crystal & symmetry & case & theory & remark & result & experimental value \\
\hline
rhombohedral YNi₃ & R3̄m & - & DFT (r2SCAN) & - & E_form -0.3 eV per atom & - \\
tetragonal Mn₈FeGe & I4₁/amd & - & DFT (r2SCAN) & - & maximum local moment m_max 3.77 μB; Js 0.00 T; modulus of the electron spin polarization P(EF) 0.0 %; energy gain of the FM state over the most stable alternative spin configuration -199 meV per magnetic atom & - \\
tetragonal BaRu₂B₂ & I4/mmm & - & DFT (r2SCAN) & - & atomic volume 18 Å^3/atom & - \\
hexagonal Hf₃Ti₂Pt₃C & P6₃/mcm & - & DFT (r2SCAN) & - & E_form -1.1 eV per atom & - \\
rhombohedral LaPa₂Zn₉ & R3̄m & - & DFT (r2SCAN) & the magnetic order is undecided & magnetic moment per atom 0.1 μB/atom & - \\
TlCaBr3 & Pnma & - & r2SCAN+rVV10 & - & density 4.93 g/cc; ΔE vs. competing phases 14 meV atom⁻¹; atomisation energy per atom 3.57 eV per atom & - \\
hexagonal BaRhPdZn₃ & P6̄m2 & - & DFT (r2SCAN) & - & bulk elastic modulus 86 GPa & - \\
tetragonal Rb₂SrP₄O₁₂ & I4̄ & - & hybrid DFT (HSE06) & - & E_form -2.5 eV per atom & - \\
monoclinic Co₂TiI₇ & C2/m & double counting: following, kelvin: 600 & PBEsol+DMFT at 600 K, paramagnetic & probably too wide & DMFT band gap in the paramagnetic phase 1.0 eV & - \\
tetragonal Fe₅AsS₄ & P4/n & - & r2SCAN+rVV10 & - & density 4.30 g/cc; ΔE vs. competing phases 62 meV atom⁻¹; atomisation energy per atom 4.39 eV per atom & - \\
trigonal KAu₃Se₂ & P3̄m1 & - & hybrid DFT (HSE06) & - & calculated minimum direct energy gap 2.28 eV & - \\
Ca3Ni5Ga & Imma & - & DFT (r2SCAN) & - & atomic volume 16 Å^3/atom & - \\
tetragonal Cs₂SbBrCl₅ & I4₁/amd & - & HSEsol & - & E_form -1.5 eV per atom & - \\
BaOsH8 & I-4m2 & - & DFT (r2SCAN) & - & atomic volume 11 Å^3/atom & - \\
monoclinic LiSrVO₄ & Cc & - & r2SCAN+rVV10 & - & E_form -2.9 eV per atom & - \\
tetragonal Cs₂HgMnCl₆ & P4/mbm & - & DFT (r2SCAN) & - & density 4.15 g/cc; ΔE vs. competing phases 11 meV atom⁻¹; atomisation energy per atom 2.98 eV per atom & - \\
Mo₂GaC MAX phase & - & - & DFT (PBE) & - & density 8.46 g/cc; ΔE vs. competing phases 15 meV atom⁻¹; atomisation energy per atom 5.91 eV per atom; density of states at the Fermi level 0.58 per eV per atom & density 8.79 g/cm³ (theoretical density from lattice parameters) \\
Al2Si3O8(OH)2 & P1 & - & r2SCAN+D4 & - & calculated band gap 6.2 eV & - \\
tetragonal CaSO₄ & I4₁/a & - & r2SCAN+U & - & atomic volume 11 Å^3/atom & CaSO4 (Cmcm): volume 12.73 Å³/atom (diffraction) \\
ZnMnCl4 & Fdd2 & - & r2SCAN+U & - & calculated minimum direct energy gap 3.37 eV & - \\
Ir3In3Si4 & Im-3m & - & DFT (PBE) & - & density 9.67 g/cc; atomisation energy per atom 5.10 eV per atom; density of states at the Fermi level 0.32 per eV per atom & - \\
rhombohedral Y₂Pt₂GeI & R3̄m & without spin polarization & HSE06+D3 & - & calculated band gap 0.0 eV & - \\
monoclinic HfCoH₆ & C2/m & - & DFT (r2SCAN) & - & magnetic moment per atom 0.0 μB/atom & - \\
InAl4P5 & I-4 & - & r2SCANh & - & E_form -0.7 eV per atom & - \\
Sc(OH)3 & R-3 & - & r2SCAN+rVV10 & - & E_form -2.1 eV per atom & Sc(OH)3 (Im-3): formation enthalpy -1363.6 kJ/mol, or -2.019 eV/atom (298 K) \\
KNb3O4F2 & Cm & no spin & DFT (r2SCAN) & - & calculated minimum direct energy gap 1.43 eV & - \\
triclinic Fe₄O₅F & P1 & - & r2SCAN+U & - & maximum local moment m_max 3.87 μB; Js 0.11 T; energy gain of the FM state over the most stable alternative spin configuration -194 meV per magnetic atom & - \\
rhombohedral KCaBiI₆ & R3 & - & hybrid DFT (HSE06) & - & calculated minimum direct energy gap 3.40 eV & - \\
orthorhombic KGe₂N₃ & Pbcn & - & DFT (r2SCAN) & - & atomic volume 13 Å^3/atom & - \\
orthorhombic Ag₂PdO₂ & Immm & - & hybrid DFT (HSE06) & - & calculated band gap 1.2 eV & - \\
orthorhombic CrCl₂ & Pnnm & - & r2SCAN+rVV10 & - & maximum local moment m_max 3.39 μB; Js 0.00 T; energy gain of the FM state over the most stable alternative spin configuration -12 meV per magnetic atom & ordered moment 3.86 μB (distorted rutile, for Cr) \\
orthorhombic Ta₃CoB₄ & Immm & - & DFT (PBE) & - & density 11.94 g/cc; atomisation energy per atom 7.35 eV per atom; density of states at the Fermi level 0.21 per eV per atom & - \\